First-principles data

1. VO2F (Pnma): r²SCAN+rVV10 mean atomic volume 11.7 Å3/atom
2. Mg2GaAl3C4 (P-3m1): HSE mean atomic volume 11.5 Å3/atom
3. RbSc2NbO6 (R-3): PBE0 mean atomic volume 17.2 Å3/atom
4. ZrTi2 (P6/mmm): r²SCAN mean atomic volume 19.6 Å3/atom
5. LaCr7O12 (Im-3): r²SCAN mean atomic volume 10.1 Å3/atom
6. LiSrAlF6 (P-31c): r²SCAN mean atomic volume 12.7 Å3/atom
7. tetragonal AgI: r²SCAN+D4 mean atomic volume 31.8 Å3/atom; vs measured: AgI (P6mm): volume = 34.45 Å³/atom (diffraction)
8. CuBe6AlSe8 (P-42m): HSE mean atomic volume 18.2 Å3/atom
9. Bi5GaF6 (R32): r²SCAN mean atomic volume 21.7 Å3/atom
10. MgSn3Se4S2Cl2 (P-3m1): r²SCAN+rVV10 mean atomic volume 24.7 Å3/atom
11. Mg4Sn3O10 (P-1): r²SCAN mean atomic volume 11.1 Å3/atom
12. CmVO4 (I41/a): r²SCAN+U mean atomic volume 12.6 Å3/atom
13. CsAlSi7P2 (P21/m): HSE mean atomic volume 22.1 Å3/atom
14. Ag2PbSe3 (Cmc21): r²SCAN+rVV10 mean atomic volume 28.4 Å3/atom
15. CsReO4 (F-43m): PBE0 mean atomic volume 25.8 Å3/atom
16. Ta2OsC3 (P-62m): r²SCAN mean atomic volume 11.6 Å3/atom
17. Ti3GeO8 (P-4m2): HSE06+D3 mean atomic volume 10.9 Å3/atom
18. C11H10BN2F3 (P1): r²SCAN+rVV10 mean atomic volume 9.9 Å3/atom
19. Ti2O3 (C2/m): r²SCAN mean atomic volume 10.5 Å3/atom; vs measured: Ti2O3 (R-3c): volume = 10.44 Å³/atom (diffraction)
20. Tl3LaS3 (P21/m): r²SCAN+rVV10 mean atomic volume 30.8 Å3/atom
21. Cu4Be10AuGa5S20 (I-4): r²SCAN mean atomic volume 16.6 Å3/atom
22. BiCl3 (R-3c): r²SCAN mean atomic volume 29.8 Å3/atom; vs measured: BiCl3 (Pna21): volume = 27.58 Å³/atom (diffraction)
23. Rb2Zn5Sb4 (Cmcm): HSE mean atomic volume 27.1 Å3/atom; vs measured: volume = 26.49 Å³/atom (200 K, diffraction)
24. Li4O(O2) (P-6m2): r²SCAN mean atomic volume 8.0 Å3/atom
25. GeSi2As (R-3m): r²SCAN+D4 mean atomic volume 22.0 Å3/atom
26. K3Sr2P (P4/nmm): r²SCAN mean atomic volume 52.1 Å3/atom
27. La4HfTiNb2O6N6 (P1): r²SCAN mean atomic volume 13.3 Å3/atom
28. Sc2Au3Sb3 (Imm2): r²SCAN mean atomic volume 24.8 Å3/atom
29. NaAlTe3 (Pnma): r²SCAN+rVV10 mean atomic volume 32.5 Å3/atom
30. Pt2ThSe4 (P4/mnc): r²SCAN mean atomic volume 23.8 Å3/atom
31. SnWMo2O8 (P-1): r²SCAN mean atomic volume 11.4 Å3/atom
32. Ba6IrAu (C2): r²SCAN mean atomic volume 52.7 Å3/atom